First-principles data

We ran DFT-LDA on TaPbS2 (space group P63/mmc) (remark: doubtful) and found that its DOS within ~0.2 eV of EF is 0.376 states/eV per atom. We ran GGA-PBEsol on ordered PtNiGe₀.₅Si₁.₅ (space group Pm) and found that its DOS within ~0.2 eV of EF is 0.242 states/eV per atom. When MnCoOS (space group Cm) is calculated with GGA-PBE, the shortest Mn–neighbor distance in the first coordination shell is 1.998 Å and the longest Mn–X distance (X = first-shell neighbor) is 2.099 Å. We ran HSE06 hybrid DFT on In₂AlAs₂Sb (space group Imm2) and found that its calculated minimum direct band gap is 0.599 eV. When LiTl₂InF₆ (space group Fm3̄m) (uniaxial [001] strain of +1%) is calculated with PET-OMAD-S (machine-learned potential), the volume is 14.7 A^3/atom. When TiVO₄ (space group Cmmm) (+1.5% isotropic strain within the (100) plane) is calculated with r2SCAN meta-GGA, the DOS within ~0.2 eV of EF is 0.570 states/eV per atom, the spin polarisation near the Fermi level is 100 % and the highest spin moment of any atom is 0.905 Bohr magnetons. We ran GGA-PBEsol on BaMoP2O8 (space group C2/m) (+2% uniaxial strain along [001]) (remark: doubtful) and found that its DOS within ~0.4 eV of EF is 0.247 states/eV per atom and its spin polarisation near the Fermi level is 99.38 %. When SrMnCoAs₂ (space group I4̄m2) (-1.6% isotropic strain within the (001) plane) is calculated with GGA-PBEsol, the DOS within ~0.2 eV of EF is 0.755 states/eV per atom, the spin polarisation near the Fermi level is -32.67 %, the highest spin moment of any atom is 2.058 Bohr magnetons and the direction-averaged in-plane stress σip (positive for tension) is -1.283 GPa. We ran GGA-PBE on TiFe₃O₆ (space group R3) (-1% isotropic strain within the (0001) plane) and found that its calculated energy band gap is 0.00 eV. When ordered SnS₀.₇₅Se₁.₂₅ (space group Cm) (Cm atomic arrangement with 54% mixed pairs) is calculated with PBE+D3(BJ), the configurational energy relative to the ordered Cm structure containing 46% unlike pairs is 0.030 meV/atom. When a two-dimensional structure of B₂PN (-1.6% uniaxial strain along the shortest lattice vector) is calculated with HSE06 hybrid DFT, the E_vac − E_VBM is 5.24 eV. When unstrained SiO2 (P42/mnm) is measured, the optical gap is 8.75 eV (single crystal, 290 K, optical absorption threshold). We ran HSE06@PBE on SiO₂ (space group Pna2₁) (uniaxial [001] strain of -3%) and found that its calculated minimum direct band gap is 7.551 eV. When ordered Hf₀.₅Zr₀.₅In₃ (space group I4mm) is calculated with PET-OMat-S (machine-learned potential), the lowest zone-centre optic mode frequency (negative when imaginary) is 50.27 cm^-1. When Sr2TiMnO6 (space group P4/mmm) (+2% uniaxial strain along [100]) is calculated with LAK (remark: not the ground state), the highest spin moment of any atom is 2.723 Bohr magnetons. We ran r2SCAN meta-GGA on Ru₁₁Pt (space group Pmm2) (uniaxial [100] strain of -0.75%) and found that its lattice constant a is 2.688 Å, its unit-cell edge length b is 12.88 Å, its unit-cell parameter c is 4.706 Å, its D_calc is 13.32 g/cm³, its average nearest-neighbor distance is 2.625 Å and its shortest Pt–neighbor distance in the first coordination shell is 2.688 Å. When PbCaTiSnO₆ (space group F4̄3m) is calculated with SevenNet-0 (machine-learned potential), the volume is 13.0 A^3/atom. In experiments on unstrained AgF (NaCl structure, Fm-3m), the zone-centre TO phonon is 5.1 THz. When NaCl-type AgF (uniaxial [001] strain of -2.4%) is calculated with PET-MAD-S 1.6 (machine-learned potential) (remark: without LO-TO splitting), the ω_max(Γ) is 242 cm^-1. We ran GGA-PBE on KNbH₃ (space group Pm3̄m) and found that its volume is 12.6 A^3/atom. We ran PBE+D3(BJ) on ZrPCl (space group P3m1) (-1.6% isotropic strain within the (0001) plane) and found that its calculated energy band gap is 1.63 eV. When GeBiSbS₄ (space group R3m) is calculated with rev-vdW-DF2 (remark: doubtful: the gap is so narrow that the bands may be inverted), the electron effective mass m* is 1.30 m_e. When ordered AlTa₀.₅Nb₀.₅O₄ (space group Pnc2) is calculated with r2SCAN meta-GGA, the calculated minimum direct band gap is 3.509 eV. When Ag2GaAlS4 (space group I-4) (+2.4% biaxial strain in the (001) plane, other dimensions held) is calculated with WC, the strain energy per atom is 11.74 meV/atom and the direction-averaged in-plane stress σip (positive for tension) is 3.508 GPa. We ran GGA-PBEsol on Ta3Mo (space group P2/m) and found that its mean bond length between the Ta site and its 8 nearest neighbours is 2.813 Å. Experiment gives PbTiO3 (P4mm) a highest zone-centre phonon of 626.8 cm⁻¹ (tetragonal perovskite, ceramic, 300 K, unpolarised Raman). We ran RPBE+U on tetragonal PbTiO₃ (remark: doubtful: it relaxed to a cell whose proportions differ from the given one's by over 8%; without LO-TO splitting) and found that its ω_max(Γ) is 763 cm^-1. We ran rev-vdW-DF2 on Si₂O₃H₂ (space group R3̄) (uniaxial [0001] strain of -1.2%) and found that its electron effective mass m* is 1.18 m_e. We ran GGA-PBE on WReO₆ (space group P4/mmm) (+1.5% isotropic strain within the (110) plane) and found that its lattice strain Δd/d0 of the (110) planes is -1.153 %. When unstrained C (diamond, Fd-3m) is measured, the electronic permittivity is 5.67 (square of refractive index, labelled sodium D line) and the refractive index is 2.42 (at 514.5 nm). When unstrained C (graphite, P63/mmc) is measured, the size of the birefringence is 0.5 (single crystal). When C (space group Fd-3m) (-1.5% biaxial strain in the (001) plane) is calculated with r2SCAN meta-GGA, the lowest zone-centre optic mode frequency (negative when imaginary) is 1350 cm^-1, the mean high-frequency relative permittivity is 5.738, the long-wavelength index of refraction (isotropic average) is 2.395 and the extraordinary minus ordinary refractive index is 0.043. We ran GGA-PBEsol on Ge₇S₃Se₄ (space group R3m) (R3m atomic arrangement with 29% mixed pairs) and found that its volume is 20.8 A^3/atom. We ran SCAN on Cs4PtPdF12 (space group R-3m) and found that its electron effective mass m* is 7.09 m_e. We ran GGA-PBE on ordered Cd₀.₅Zn₀.₅MnTe₂ (space group Pm) and found that its highest spin moment of any atom is 4.302 Bohr magnetons. When Li₂GeMoO₆ (space group R3̄) is calculated with GW (G0W0 from PBE), the calculated minimum direct band gap is 3.794 eV. When La2O3 (P-3m1) is measured, the bulk modulus is 102 GPa (powder, high-pressure X-ray diffraction). We ran vdW-DF-C09 on A-La₂O₃ and found that its B0 is 130 GPa.